compound  space group  case  method  result  measured
(010)-oriented monoclinic PbY₂Si₂Se₈ surface  #9  -  r²SCAN+rVV10  ionization potential (IP) 5.87 eV  -
orthorhombic CuNiS₂  #36  -  r2SCAN  density 4.73 g/cm3; energy relative to the most stable decomposition products 20 meV atom⁻¹; cohesive energy per atom 3.99 eV atom⁻¹; D(E_F) 0.14 per eV per atom  -
alpha-SnS  Pnma  -  optB88-vdW  density 4.94 g/cm3; energy relative to the most stable decomposition products -128 meV atom⁻¹  density = 5.08 g/cm³ (orthorhombic)
(130)-oriented orthorhombic Ti₄ZnN₂ surface  #63  -  r2SCAN  surface energy 1.91 J m-2  -
orthorhombic Sr₄Zr₃O₁₀  #42  -  G0W0 from r²SCAN (with r²SCAN's spin-orbit coupling added)  smallest direct bandgap in single-shot GW (G₀W₀) with spin–orbit effects 5.87 eV; computed offset of the smallest direct gap above the band gap in G0W0 with SOC 0.35 eV  -
calcite-type gallium orthoborate  -  -  r2SCAN  magnetic moment per atom 0.00 μB per atom  -
Heusler Pd₂ZrIn  -  gap: HSE06  Meep, on r²SCAN  mask-induced best-focus difference between two pitches 11.7 nm; contrast for dense lines and spaces on the mask 92.2 %  -
tetragonal AgHg₂AlTe₄  #121  -  HSE06  a-axis lattice thermal conductivity at 300 K (BTE, HSE06) 1.25 W m⁻¹ K⁻¹; lattice thermal conductivity along the b axis at 300 K from the Boltzmann transport equation with HSE06 1.25 W m⁻¹ K⁻¹; BTE-predicted c-direction phonon thermal conductivity κ_ph at 300 K in HSE06 1.12 W m⁻¹ K⁻¹; phonon mean free path at which the normalized cumulative κ_L reaches 0.5 (BTE with HSE06, T = 300 K) 123.0 nm; Tr(κ_L)/3 of the isotope-pure crystal at 300 K from the phonon Boltzmann equation with HSE06 1.21 W m⁻¹ K⁻¹; 4ph share of the total scattering rate of heat-carrying phonons at 300 K (HSE06 phonon BTE) 28.7 %  -
rhombohedral Tl₂Ca₃I₈  #166  -  r²SCAN+rVV10  average volume per atom 44.0 Å³ per atom  -
tetragonal Mg₂MnF₆  #136  -  HSE06  computed minimum direct band gap 5.75 eV  -
R-niobia  #12  -  r²SCAN0  magnetic moment per atom 0.00 μB per atom  -
(110)-oriented orthorhombic Mg₂SeS surface  #33  -  r2SCAN  surface energy 0.57 J m-2  -
monoclinic BaRh₂Si₉  #15  -  HSEsol  computed minimum direct band gap 0.56 eV; density 4.90 g/cm3; energy relative to the most stable decomposition products -22 meV atom⁻¹  -
SrCu(PO4)F  P212121  -  Boltzmann equation in r²SCAN+U  relative contribution of phonon coherences to the lattice thermal conductivity at 300 K (BTE, r2SCAN+U) 40.74 %; r2SCAN+U average phonon linewidth-to-frequency ratio at 300 K 4.4 %  -
cubic ScNi₂Ge  #225  -  phonons alone in PBEsol, at 300 K  electron MFP at 300 K 1.8 nm  -
phoenicochroite (lead chromate oxide)  -  -  r2SCAN  average volume per atom 16.2 Å³ per atom  volume = 16.03 Å³/atom (diffraction)